Calculated properties

CdHgOTe (space group I212121), 1 + 1 superlattice by r2SCAN -> V/N 24.6 A^3/atom
tetragonal BaMoO4 by PBEsol -> V/N 16.5 A^3/atom [measured: volume 16.67 Å³/atom (298 K, diffraction)]
SnGeO4 (space group Cmmm), 1 + 1 superlattice by rigid-ion Morse (force field) -> V/N 10.6 A^3/atom
ErIrGe3 (space group I4mm) by PBEsol -> V/N 18.8 A^3/atom